First-principles data

At the HISS level, FeCo$_{4}$Ni in P6/mmm, #191 shows an average DOS within approximately ±0.2 eV of the Fermi level of 0.325 states/eV per atom, a spin polarization P close to the Fermi level of -44.76 % and a max. atomic spin moment m$_{s}$ of 3.188 Bohr magnetons.
According to rVV10, C$_{2}$MgN$_{2}$Se$_{2}$ in P2$_{1}$/c, #14 (at 3 GPa) has a directional harmonic mean hole mass ⟨1/m$_{h}$*⟩⁻¹ of 0.768 m_e.
According to LDA, H$_{2}$NiO$_{2}$ in P$\bar{3}$m1, #164 has a max. atomic spin moment m$_{s}$ of 1.555 Bohr magnetons. Experiment gives H2NiO2 (P-3m1) an ordered moment of 2 μB (beta, brucite type, powder, for Ni, neutron diffraction).
According to r²SCAN, WCoSi in F$\bar{4}$3m, #216 has an average DOS within approximately ±0.2 eV of the Fermi level of 1.375 states/eV per atom and a mean Fermi velocity ⟨v$_{F}$⟩ of 2.330 10⁵ m/s.
At the r2SCAN+D3(BJ) level, LaLuCl$_{2}$Br$_{4}$ in C2, #5 shows a mean atomic volume of 35 Å³ per atom.
According to GGA-PBEsol, Co$_{8}$NiAg in P3m1, #156 (+3% biaxial strain in the (11-20) plane, other dimensions held) has a magnetization M of 1.4 μB per atom.
According to MS-PBEl, Ba$_{2}$SrSn$_{2}$O$_{7}$ in I4/mmm, #139 has a computed band gap of 2.5 eV.
At the r²SCAN level, Zr$_{3}$As$_{4}$ in I$\bar{4}$3d, #220 (-2.4% uniaxial strain along [001], other dimensions held) shows a ⟨d$_{NN}$⟩ of 2.744 Å, a distance from arsenic to the closest atom in its first coordination shell of 2.736 Å and a longest As bond length in the first coordination shell of 3.083 Å.
According to evGW0@r2SCAN, Ba2BiBr in R-3m (on the lattice of Ba2BiI) has a computed lowest direct bandgap of 1.876 eV.
At the r²SCAN level, wadsleyite (Mg$_{2}$SiO$_{4}$) (+3.6% biaxial strain in the (001) plane) shows a mean atomic volume of 10 Å³ per atom. Measurements on unstrained Mg2SiO4 (Imma) find a volume of 9.62 Å³/atom (diffraction).
At the GGA-PBEsol level, TiB in Pnma (+1.2% biaxial strain in the (010) plane) shows an average DOS within approximately ±0.2 eV of the Fermi level of 0.511 states/eV per atom, a strain energy of 4.778 meV/atom and a mean in-plane normal stress in the tension-positive convention of 6.098 GPa.
According to MACE-MPA-0 (machine-learned potential), Ru$_{2}$Co$_{2}$Al$_{7}$ in C2/m, #12 (remark: doubtful: it relaxed to a cell whose proportions differ from the given one's by over 8%) has a compression modulus of 143 GPa.